Computed values

## cesium bismuth molybdate (No. 164)
r2SCAN results
cell volume per atom: 22.0 Å³/atom

## (1 0 0)-oriented GeSi4 surface (No. 12), 16.9 Å layer with hydrogen surface passivation
LDA results
remark: doubtful: it includes the strain energy of another functional's geometry
γ (relative to bulk and molecular H2): 0.037 J/m^2

## Ag4Zn2Si2S5O3 (P1)
MACE-MPA-0+D3(BJ) (machine-learned potential) results
cell volume per atom: 17.5 Å³/atom

## Al3GaP4 (No. 215)
GFN1-xTB (tight binding) results
cell volume per atom: 21.7 Å³/atom

## hexagonal nickel(II) sulfide
SevenNet-0 (machine-learned potential) results
cell volume per atom: 13.3 Å³/atom
experiment: volume = 13.60 Å³/atom (diffraction)

## molybdenum tetraboride (No. 71)
PBEsol results
DOS within ~0.4 eV of EF: 0.099 states/eV per atom

## Zn5S4Se (No. 82)
HSE06@PBE results
computed largest energy gap near the Fermi level: 2.907 eV
computed HOMO-LUMO gap: 2.907 eV

## Y3ScIn2N6 (No. 47)
MACE-MPA-0 (machine-learned potential) results
bulk modulus K: 155 GPa

## Au7Cu (C2/m), neutral O interstitial, 24-atom cell, Au-rich
SevenNet-0 (machine-learned potential) results
formation energy E_f: -0.07 eV

## (0 1 0)-oriented TiMo surface (No. 65), 11.7 Å thick
PBE results
density of states at the Fermi energy: 1.170 states/eV per atom

## antifluorite Mg2Sn (Fm-3m), neutral Sn vacancy, 24-atom cell
r²SCAN+SOC results
remark: doubtful
DOS within ~0.4 eV of EF: 0.183 states/eV per atom

## rock-salt HfN (Fm-3m), (110) surface, 12.8 Å film
PBEsol results
computed band-gap energy: 0.00 eV
experiment: bulk HfN (Fm-3m): band gap = 0 eV (a metal, no gap)

## CoNiAl2 (P4/mmm), (110) surface, 6.1 Å film
PBEsol results
magnetic moment per atom: 0.00 μ_B/atom

## CuSnO2 (No. 99)
PBE results
remark: doubtful: it includes the strain energy of another functional's geometry
E_f: -0.81 eV per atom

## Ti2HfCN2 (No. 44)
PET-OMat-S (machine-learned potential) results
bulk modulus K: 251 GPa

## (1 0 0)-oriented hafnium titanate surface (No. 31), 7.8 Å thick
PBEsol results
computed band-gap energy: 3.84 eV
experiment: HfTiO4 (orthorhombic, Pbcn): optical gap = 3.42 eV (film, annealed, indirect allowed transition, XPS Hf:Ti 0.38:0.62, optical absorption)